Calculated properties

formula & symmetry & system & theory & remark & heat of formation [eV atom⁻¹] & lab value \\
\hline
cubic VFeSi & F-43m, cubic & - & DFT-PBEsol & - & -0.35 & - \\
monoclinic In2Ga5N2Sb5 & Cm, monoclinic & - & PBE+D4 & - & -0.02 & - \\
orthorhombic Nb3TiO8 & Cmmm, orthorhombic & - & MACE-MPA-0 (machine-learned potential) & - & -2.75 & - \\
monoclinic Mo2Ni3Ag3 & Pm, monoclinic & - & revTPSS & doubtful: it includes the strain energy of another functional's geometry & 0.40 & - \\
tetragonal ordered Ru3Ge0.5Si0.5 & P4/mmm, tetragonal & - & r2SCAN+rVV10 & doubtful: it includes the strain energy of another functional's geometry & 0.13 & - \\
monoclinic ordered BiSbSe0.5Te2.5 & Pm, monoclinic & - & DFT-PBE & - & -0.20 & - \\
hexagonal InB3N2P2 & P-6m2, hexagonal & - & rVV10 & doubtful: it includes the strain energy of another functional's geometry & 0.54 & - \\
hexagonal Ni6GaSn & P-6m2, hexagonal & - & DFT (LDA) & - & -0.28 & - \\
cubic In2Pb & Fd-3m, cubic & - & PET-OMat-S (machine-learned potential) & - & 0.07 & - \\
SnTiS2Te2 & Pm & - & PBE+D3(BJ) & - & -0.65 & - \\
cubic MoOs2Al & Fm-3m, cubic & - & DFT-PBE & - & -0.09 & - \\
orthorhombic Cr4OS3Br4 & Pmm2, orthorhombic & - & rev-vdW-DF2 & - & -0.97 & - \\
orthorhombic Fe2PtNi & Pmm2, orthorhombic & - & PET-OMat-S (machine-learned potential) & - & -0.15 & - \\
Na2O6BrCl & Cm & - & DFT-PBEsol & - & -0.70 & - \\
monoclinic SnCdO2 & P2_1/m, monoclinic & - & PBEsol+D3(BJ) & - & -1.16 & - \\
monoclinic Pt2PdSi & P2_1/m, monoclinic & - & DFT-PBE & - & -0.37 & - \\
cubic LiRhZn2 & Fm-3m, cubic & - & MS2 & doubtful: it includes the strain energy of another functional's geometry & -0.36 & - \\
orthorhombic TiVSi2 & Pmm2, orthorhombic & - & DFT-PBE & doubtful: it includes the strain energy of another functional's geometry & -0.41 & - \\
Ge2SiN4 & Pm & - & DFT-PBEsol & doubtful & -0.55 & - \\
trigonal K2CoNiO4 & P-3m1, trigonal & - & DFT-PBEsol & doubtful: it includes the strain energy of another functional's geometry & -1.11 & - \\
In2AlAs3 & I-4m2 & - & DFT (LDA) & doubtful: it includes the strain energy of another functional's geometry & -0.28 & - \\
AuAsPF & P3m1 & - & PBE+D3(BJ) & - & -0.12 & - \\
TiNb3C2N2 & P-6m2 & - & MACE-MPA-0 (machine-learned potential) & - & -0.91 & - \\
hexagonal TiReS4 & P-6m2, hexagonal & - & rev-vdW-DF2 & - & -0.88 & - \\
tetragonal ThBiTe & P4/nmm, tetragonal & - & DFT-r2SCAN & - & -1.08 & - \\
21R-carborundum & - & - & DFT-PBE & - & -0.27 & SiC (phase not stated): formation enthalpy -15 kcal/mol (298 K) \\
rhombohedral perovskite potassium metaniobate & - & started as R3m & DFT (LDA) & doubtful: it includes the strain energy of another functional's geometry & -2.94 & KNbO3 (orthorhombic perovskite, Amm2): formation enthalpy -1336 kJ/mol (powder, 298 K, oxide melt solution calorimetry with thermochemical cycle) \\
monoclinic Ti6TaVC4 & Cm, monoclinic & - & DFT-r2SCAN & - & -0.72 & - \\
trigonal PbSi7C8 & P3m1, trigonal & - & PET-OMat-S (machine-learned potential) & - & 0.07 & - \\
tetragonal La2CrO6 & I-42m, tetragonal & - & DFT-PBEsol & - & -2.86 & - \\
cubic NaBaLaTeO6 & F-43m, cubic & - & DFT-r2SCAN & - & -2.41 & - \\
hexagonal NaLaCu10 & P6/mmm, hexagonal & - & PET-OMat-S (machine-learned potential) & - & -0.05 & - \\